Computed values

Compound, Space group, Case, expt., Functional, Remark, Result
In9Al2GaTe3Se9, P31m, (0001)-plane biaxial strain: +1%, -, PBE+D3(BJ), -, effective mass of electrons 0.08 m₀
ZnHgBr4, -, "nanosheet, +3.6% equibiaxial in-plane strain", -, PBE, -, effective mass of electrons 0.41 m₀
PtTe2, -, nanosheet, -, PBE, -, IP 4.8 eV
body-centered cubic Nb, -, -, volume 17.98 Å³/atom (diffraction), r2SCAN, -, volume per atom 18 Å^3/atom
4H-SnS2, -, (0001)-plane biaxial strain: -1.6%, unstrained SnS2 (P-3m1): smallest direct gap 2.88 eV (optical measurement), HSE06, -, calculated minimum direct energy gap 2.287 eV
CaCl2, Fm-3m, (001)-plane biaxial strain: +3%, "unstrained CaCl2 (deformed rutile, Pnnm): static permittivity 10.5", PBEsol, -, static k value 12
LuInSi2O7, C2, -, -, PBEsol, -, volume per atom 12 Å^3/atom
Eu2SeTe, R-3m, "ε_biax = +1.6% in the (0001) plane, all other strains zero", -, PBE, -, average nearest-neighbor distance 3.152 angstrom; shortest Te–X distance (X in the first shell) 3.259 angstrom; d_max from Te to its first coordination shell 3.259 angstrom
wurtzite ZnO, P63mc, +3.6% shear strain between [1-100] and [0001], -, SevenNet-0 (machine-learned potential), -, E_strain 1.752 meV per atom; shear component of the stress tensor 1.258 GPa
wurtzite CuCl, -, +1.6% uniaxial deformation along [1-100], "unstrained CuCl (zincblende, F-43m): band gap 3.4 eV", r²SCANh, -, calculated minimum direct energy gap 1.858 eV
Ge7Si, P3m1, -, -, PET-OMAD-S (machine-learned potential), -, volume per atom 22 Å^3/atom
HfZrO4, P-4m2, +1.6% axial strain along [110] at fixed cross-section, -, HSE06@PBE, -, calculated minimum direct energy gap 6.272 eV
Pb2ZrTiO6, P4/mmm, -, -, LAK, doubtful, effective mass of electrons 0.87 m₀
WMo3Te8, P-6m2, -, -, optB86b-vdW, -, calculated band-gap energy 0.7 eV
monoclinic KO3Cl, -, -, "formation enthalpy -95.1 kcal/mol (single crystal, 298 K)", LAK, -, formation enthalpy -0.9 eV per atom
Zn2SnGeO6, R3, +1.6% biaxial strain in the (0001) plane, -, PBEsol, -, effective mass of electrons 0.18 m₀
Mn2ZnAl, P4/mmm, -1.6% uniaxial deformation along [001], -, PBEsol, -, volume per atom 13 Å^3/atom
Fe4Pd2PtNi, C2/m, on the lattice of Fe4Co2PtNi, -, PBEsol, -, density of electronic states g(E) within roughly 0.2 eV on either side of the Fermi level 0.584 states/eV per atom; spin polarization near the Fermi level -44.16 %; largest atomic spin magnetic moment 2.756 Bohr magnetons
MnCoS, P-43m, -, -, SCAN, -, density of electronic states g(E) within roughly 0.4 eV on either side of the Fermi level 0.585 states/eV per atom; spin polarization near the Fermi level 42.34 %; largest atomic spin magnetic moment 3.712 Bohr magnetons
Ge2N2O, Imm2, +3% axial strain along [010] at fixed cross-section, -, HSE06@PBE, -, calculated band-gap energy 3.5 eV
Au3In2Ag, C2/m, at 4 GPa, -, r2SCAN, -, unit-cell parameter a 8.925 angstrom; unit cell dimension b 5.199 angstrom; c 5.670 angstrom; density 13.73 g/cc; average nearest-neighbor distance 2.791 angstrom; shortest Au–X distance (X in the first shell) 2.769 angstrom
ZrSnSe4, I-4, -, -, RPBE, -, calculated band-gap energy 0.8 eV
BiVN2Br2, Amm2, -, -, AM05, doubtful, density of electronic states g(E) within roughly 0.4 eV on either side of the Fermi level 0.733 states/eV per atom
LuYAl2O6, P4/mmm, P = 16 GPa, -, PBEsol, -, orientationally averaged effective hole mass (harmonic average) 0.706 m₀